tetragonal La1 Sb1 Zn2 (#123); HSE06; electronic density of states near the Fermi level (within about 0.2 eV): 0.322 states/eV per atom; mean Fermi velocity ⟨v<sub>F</sub>⟩: 7.444 10⁵ m/s
monoclinic Nb1 S3 Se1 Ti1 (#8); r2SCAN; electronic density of states near the Fermi level (within about 0.2 eV): 0.431 states/eV per atom
hexagonal Cu1 Sc1 Si1 (#194); r2SCAN; electronic density of states near the Fermi level (within about 0.2 eV): 0.397 states/eV per atom
TaNbW2 (Imm2); MS2; electronic density of states near the Fermi level (within about 0.2 eV): 0.636 states/eV per atom; mean Fermi velocity ⟨v<sub>F</sub>⟩: 6.132 10⁵ m/s
rhombohedral Co3 Cu1 Nb1 Ta1 (#160), -1.5% (0001) biaxial strain; HSE06; electronic density of states near the Fermi level (within about 0.2 eV): 0.475 states/eV per atom; strain energy E<sub>s</sub>: 7.779 meV per atom; mean in-plane stress σ<sub>∥</sub> (positive = tensile): -6.785 GPa
HfCuSi2 (P4/nmm), +1.2% biaxial strain in the (001) plane; HSE06; electronic density of states near the Fermi level (within about 0.2 eV): 0.325 states/eV per atom; strain energy E<sub>s</sub>: 3.448 meV per atom; mean in-plane stress σ<sub>∥</sub> (positive = tensile): 3.066 GPa
orthorhombic Au1 Sn1 Sr1 Zn2 (#44); r2SCAN; electronic density of states near the Fermi level (within about 0.2 eV): 0.415 states/eV per atom; isotropically averaged Drude plasma energy: 5.532 eV; orientationally averaged ρλ figure of merit: 13.21 10⁻¹⁶ Ω m²
cubic Au1 Ni1 (#221); PBEsol; electronic density of states near the Fermi level (within about 0.2 eV): 1.291 states/eV per atom; mean Fermi velocity ⟨v<sub>F</sub>⟩: 2.661 10⁵ m/s
cubic Laves phase LaPt<sub>2</sub>; r²SCAN+rVV10; electronic density of states near the Fermi level (within about 0.2 eV): 0.371 states/eV per atom
tetragonal Ag1 Mg1 Sn2 Sr1 (#119), -1.5% uniaxial strain parallel to [001]; OFR2; electronic density of states near the Fermi level (within about 0.2 eV): 0.222 states/eV per atom; strain energy E<sub>s</sub>: 1.783 meV per atom; longitudinal stress in uniaxial tension (+) or compression (−): -1.257 GPa
TiPtHg (P4/nmm), +3.6% shear strain between [100] and [001]; r²SCAN+SOC; electronic density of states near the Fermi level (within about 0.2 eV): 0.764 states/eV per atom; strain energy E<sub>s</sub>: 2.310 meV per atom; shearing stress: 1.249 GPa
HfTi2IrAu2Al3 (Amm2); WC; electronic density of states near the Fermi level (within about 0.2 eV): 0.669 states/eV per atom
orthorhombic Al1 Cu1 Ni1 (#74); HSE06; electronic density of states near the Fermi level (within about 0.2 eV): 0.388 states/eV per atom
tetragonal Ba2 Mo1 N1 Zn1 (#123); HISS; electronic density of states near the Fermi level (within about 0.2 eV): 0.440 states/eV per atom; spin polarisation near the Fermi level: 4.73 %
cubic In1 N1 Y3 (#221); WC; electronic density of states near the Fermi level (within about 0.2 eV): 0.396 states/eV per atom
Sc3Pt2Zn (P4/mmm); HISS (remark: doubtful); electronic density of states near the Fermi level (within about 0.2 eV): 0.345 states/eV per atom
cubic Cu4 In1 Mn1 (#216), +2% uniaxial strain parallel to [110]; r2SCAN; electronic density of states near the Fermi level (within about 0.2 eV): 0.323 states/eV per atom; spin polarisation near the Fermi level: 23.98 %; maximum site-projected spin moment: 4.302 Bohr magnetons; strain energy E<sub>s</sub>: 2.187 meV per atom; longitudinal stress in uniaxial tension (+) or compression (−): 2.647 GPa; vs experiment: unstrained Cu4 In1 Mn1 (P63mc): ordered moment 4.5 μB (for Mn, at 22 K, by neutron diffraction)
hexagonal As1 Cu1 Zn1 (#186), (11-20)-plane biaxial strain: +2.4%, cell clamped out of plane; r²SCAN+D4; electronic density of states near the Fermi level (within about 0.2 eV): 0.056 states/eV per atom
tetragonal Cu1 Ir2 Zn1 (#99), -0.75% uniaxial strain parallel to [100]; vdW-DF2; electronic density of states near the Fermi level (within about 0.2 eV): 0.867 states/eV per atom; mean Fermi velocity ⟨v<sub>F</sub>⟩: 3.178 10⁵ m/s; strain energy E<sub>s</sub>: 0.452 meV per atom; longitudinal stress in uniaxial tension (+) or compression (−): -1.428 GPa
trigonal La1 P2 Pt2 Sr1 (#164); SCAN; electronic density of states near the Fermi level (within about 0.2 eV): 0.198 states/eV per atom
tetragonal Co1 Fe1 Ni5 Pt1 (#123); WC; electronic density of states near the Fermi level (within about 0.2 eV): 1.162 states/eV per atom; spin polarisation near the Fermi level: -65.56 %; maximum site-projected spin moment: 2.844 Bohr magnetons
cubic Ba2 Ir1 O6 Pt1 (#225); TM (remark: not the ground state); electronic density of states near the Fermi level (within about 0.2 eV): 0.648 states/eV per atom; spin polarisation near the Fermi level: -64.20 %; maximum site-projected spin moment: 1.307 Bohr magnetons
Mg3YPd4 (P4/mmm); HSE06; electronic density of states near the Fermi level (within about 0.2 eV): 0.291 states/eV per atom
tetragonal C1 In1 La2 Ni1 (#123); r2SCAN; electronic density of states near the Fermi level (within about 0.2 eV): 0.862 states/eV per atom; isotropically averaged Drude plasma energy: 3.516 eV; ω<sub>p</sub> (basal plane): 3.160 eV; c-axis Drude plasma frequency: 4.136 eV; orientationally averaged ρλ figure of merit: 17.66 10⁻¹⁶ Ω m²; ab-plane ρ × λ: 22.37 10⁻¹⁶ Ω m²